YSn2 in Cmcm; r2SCAN meta-GGA; ΔEf -0.64 eV per atom [experiment: formation enthalpy = -195 kJ/mol (give or take 0.043, at room temperature, by calorimetry)]
orthorhombic MgZnBeO3 in Pmn21; r2SCAN meta-GGA; ΔEf -2.44 eV per atom
BiMg3O5 in P-1; r2SCAN+rVV10; ΔEf -2.35 eV per atom
Li4Ca2MgSi2N6 in C2/m; r2SCAN meta-GGA; ΔEf -1.14 eV per atom
Ba3Sn2 in P43212; r2SCAN meta-GGA; ΔEf -0.80 eV per atom
orthorhombic WIr2Be9 in Pmmn; r2SCAN meta-GGA; ΔEf -0.33 eV per atom
triclinic Ti2ON2 in P1; HSE06 hybrid DFT; ΔEf -2.02 eV per atom
monoclinic Fe2CuAuP2 in Cm; r2SCAN+rVV10; ΔEf -0.29 eV per atom
rhombohedral CuSi3 in R-3m; r2SCAN meta-GGA; ΔEf 0.05 eV per atom
orthorhombic Li5NbP3 in Imm2; r2SCAN meta-GGA; ΔEf -0.77 eV per atom
LiScSi in F-43m; r2SCAN meta-GGA; ΔEf -0.44 eV per atom
K3InAs2 in Ibam; r2SCAN+rVV10; ΔEf -0.60 eV per atom
hexagonal La3CuSiS7 in P63; rev-vdW-DF2; ΔEf -1.75 eV per atom
tetragonal SrMoFe in P4/nmm; r2SCAN meta-GGA; ΔEf 0.09 eV per atom
Ca2TiSe4 in P21; r2SCAN meta-GGA; ΔEf -1.77 eV per atom
orthorhombic Hf2SiN4 in Pca21; r2SCAN+rVV10; ΔEf -1.73 eV per atom
cubic Tb4CoCd in F-43m; r2SCAN meta-GGA; ΔEf -0.22 eV per atom
IrO2 in Pnma; r2SCAN meta-GGA; ΔEf -0.82 eV per atom [experiment: IrO2 (tetragonal, P42/mnm): formation enthalpy = -242 kJ/mol, or -0.836 eV/atom]
NiGaAlS4 in P4122; r2SCAN+rVV10; ΔEf -0.91 eV per atom
1T-silicon ditelluride, spin-paired calculation; r2SCAN+rVV10; ΔEf 0.04 eV per atom
PbYAuO5 in P4212, no spin; r2SCAN+rVV10; ΔEf -1.74 eV per atom
monoclinic K5Sr3Nb4Mo4O24 in C2; DFT (PBEsol); ΔEf -2.53 eV per atom
PbGeAs2 in I-42d; r2SCAN+rVV10; ΔEf 0.06 eV per atom
V3O4 in Fdd2; r2SCANh; ΔEf -2.74 eV per atom
trigonal Sn2MoTe5 in P3; r2SCAN+rVV10; ΔEf -0.21 eV per atom
tetragonal ThCo2 in I41/amd; r2SCAN meta-GGA; ΔEf -0.08 eV per atom
orthorhombic W6B in Cmcm; r2SCAN meta-GGA; ΔEf -0.10 eV per atom
orthorhombic SrCa3Mn4O12 in Pmc21; r2SCAN+U; ΔEf -2.53 eV per atom
monoclinic YScF6 in P21/m; r2SCAN meta-GGA; ΔEf -4.34 eV per atom
Mn4(SeO3)3(TeO3) in Pm; r2SCAN+U; ΔEf -1.46 eV per atom
tetragonal PtSi2O6 in I4/mmm; r2SCAN meta-GGA; ΔEf -1.93 eV per atom
trigonal AgTaSb2Te6 in P3; r2SCAN+rVV10; ΔEf -0.15 eV per atom